Computed values

magnesium metatitanate, two-dimensional (2D) nanosheet by PBEsol => ionization potential (IP) 5.19 eV
SnHfO4(100) slab in #12, 10.5 Å film by r2SCAN => ionization potential (IP) 6.19 eV
HfSnO3 in #148, two-dimensional (2D) nanosheet, 1 layer by HSE06@PBE => ionization potential (IP) 6.19 eV
beta-tin(IV) nitride(0001) slab, 8.6 Å film by PBEsol => ionization potential (IP) 5.79 eV [experimental value: Sn3N4 (Fd-3m): ionisation energy 5.9 eV (film)]
CdI2-type hafnium disulphide, two-dimensional (2D) nanosheet, 1 layer by PBE+D3(BJ) => ionization potential (IP) 6.35 eV
GaIn2Sb3(11-20) slab in #156, 6.8 Å film by AM05 => ionization potential (IP) 4.47 eV
wurtzite InN in P63mc, (11-20) surface, 5.4 Å film by PBE => ionization potential (IP) 5.18 eV
RbKGeF6 in P3m1, (11-20) surface, 11.7 Å film by HSE06@PBE => ionization potential (IP) 9.71 eV